Simulation summary

r2SCAN+D3 run on Bi6Cu3S10I (Pnma, #62) finished: average volume per atom = 23.6 Å^3/atom; vs measured: volume = 23.98 Å³/atom (296 K, diffraction)
B3LYP run on Ca4PrO(BO3)3 (praseodymium calcium oxyborate) (Cm, #8) finished: average volume per atom = 13.2 Å^3/atom; vs measured: volume = 13.05 Å³/atom (296 K, diffraction)
optB88-vdW run on KFeO2 (potassium ferrite) (Pbca, #61) finished: average volume per atom = 15.3 Å^3/atom; vs measured: volume = 15.55 Å³/atom (diffraction)
DFT-HSE06 run on marcasite chromium diantimonide finished: average volume per atom = 23.5 Å^3/atom; vs measured: volume = 22.59 Å³/atom (diffraction)
PBE0 run on USi2 (I41/amd) finished: average volume per atom = 18.9 Å^3/atom; vs measured: volume = 18.14 Å³/atom (diffraction)
optB86b-vdW run on chalcopyrite silver indium telluride finished: average volume per atom = 34.0 Å^3/atom; vs measured: volume = 33.02 Å³/atom (diffraction)
BLYP run on CsCuZrS3 (Cmcm, #63) finished: average volume per atom = 26.2 Å^3/atom
revTPSS run on Ti2InC (P63/mmc, #194) finished: average volume per atom = 14.8 Å^3/atom
revPBE run on LaB4 (P4/mbm) finished: average volume per atom = 11.3 Å^3/atom; vs measured: volume = 11.21 Å³/atom (diffraction)
PET-MAD (a learned potential that was trained on r2SCAN), at its own relaxed structure and not DFT's run on ScAu (Pm-3m) finished: average volume per atom = 19.6 Å^3/atom; vs measured: volume = 19.14 Å³/atom (diffraction)
rev-vdW-DF2 run on CrS (chromium(II) sulfide) (C2/c, #15) finished: average volume per atom = 13.9 Å^3/atom; vs measured: CrS (P63/mmc): volume = 14.81 Å³/atom (diffraction)
HSEsol run on wurtzite zinc sulphide (P63mc, #186) finished: average volume per atom = 19.3 Å^3/atom; vs measured: volume = 19.81 Å³/atom (diffraction)
DFT-PBEsol run on Ag (Fm-3m) finished: average volume per atom = 16.6 Å^3/atom; vs measured: volume = 17.05 Å³/atom (293 K, diffraction)
r2SCAN, at 300 K with vibrations run on CsCl-type cobalt aluminide finished: average volume per atom = 11.5 Å^3/atom
DFT-r2SCAN run on OsGe2 (osmium digermanide) (C2/m, #12) finished: average volume per atom = 15.8 Å^3/atom
BLYP run on PbVO2(SeO3)F (Pbca, #61) finished: average volume per atom = 16.1 Å^3/atom; vs measured: volume = 14.46 Å³/atom (293 K, diffraction)
optB88-vdW run on CuNb3O8 (P21/c, #14) finished: average volume per atom = 11.7 Å^3/atom; vs measured: volume = 11.67 Å³/atom (diffraction)
BEEF-vdW run on B2 PdAl (Pm-3m, #221) finished: average volume per atom = 14.7 Å^3/atom
AM05 run on Ni2TiIn (Fm-3m, #225) finished: average volume per atom = 13.7 Å^3/atom
revPBE run on KVO3 (potassium metavanadate) (Pbcm, #57) finished: average volume per atom = 18.3 Å^3/atom; vs measured: volume = 15.87 Å³/atom (diffraction)
optB88-vdW run on AlBr3 (aluminum tribromide) (P21/c, #14) finished: average volume per atom = 32.3 Å^3/atom; vs measured: volume = 34.16 Å³/atom (293 K, diffraction)
BLYP run on AgAsSe2 (R-3m, #166) finished: average volume per atom = 23.7 Å^3/atom; vs measured: volume = 22.54 Å³/atom (diffraction)
PBE0 run on monazite lanthanum phosphate finished: average volume per atom = 12.9 Å^3/atom; vs measured: volume = 12.79 Å³/atom (diffraction)
PBE+D3 run on BaFeSi4O10 (P4/ncc, #130) (remark: D3 may have made this false) finished: average volume per atom = 14.5 Å^3/atom; vs measured: volume = 14.19 Å³/atom (diffraction)